Calculated properties

compound	symmetry	case	functional	remark	result	experimental value
cubic ZnO2	-	+0.5% (110) biaxial strain	G0W0+BSE	-	E_B of the lowest-lying direct exciton 1.226 eV; BSE refractive index at 589 nm 1.832	-
Ruddlesden-Popper Zn2K3F7	-	+0.8% (100) biaxial strain	HSE06+BSE	-	E_B of the lowest-lying direct exciton 1.483 eV; energy of the lowest optically active exciton 6.605 eV; BSE refractive index at 589 nm 1.509	-
AlHF2	C2/c	-	G0W0+BSE	-	E_B of the lowest-lying direct exciton 1.225 eV; energy of the lowest optically active exciton 8.339 eV; BSE refractive index at 589 nm 1.489	-
fluorite-type SrF2	-	-	HSE06+BSE	-	E_B of the lowest-lying direct exciton 1.395 eV; energy of the lowest optically active exciton 7.661 eV; BSE refractive index at 589 nm 1.498	refractive index = 1.435 (at 750 nm)
Mg2HfO4	Imma	-	HSE06+BSE	-	E_B of the lowest-lying direct exciton 1.069 eV; energy of the lowest optically active exciton 5.200 eV; BSE refractive index at 589 nm 1.871	-
antifluorite Li2O	-	+1% axial strain in the [001] direction	HSE06+BSE	-	E_B of the lowest-lying direct exciton 0.959 eV; energy of the lowest optically active exciton 6.040 eV; BSE refractive index at 589 nm 1.831	unstrained Li2O (Fm-3m): refractive index = 1.644 (at 589 nm, handbook value)
Nb2HfSrO8	P-3m1	-	HSE06+BSE	-	E_B of the lowest-lying direct exciton 1.334 eV; energy of the lowest optically active exciton 4.627 eV; BSE refractive index at 589 nm 1.977	-
ceria (CeO2)	Fm-3m	-	HSE06+BSE	doubtful	E_B of the lowest-lying direct exciton 0.425 eV; energy of the lowest optically active exciton 3.240 eV; BSE refractive index at 589 nm 2.726	refractive index = 2.18 (at 550 nm)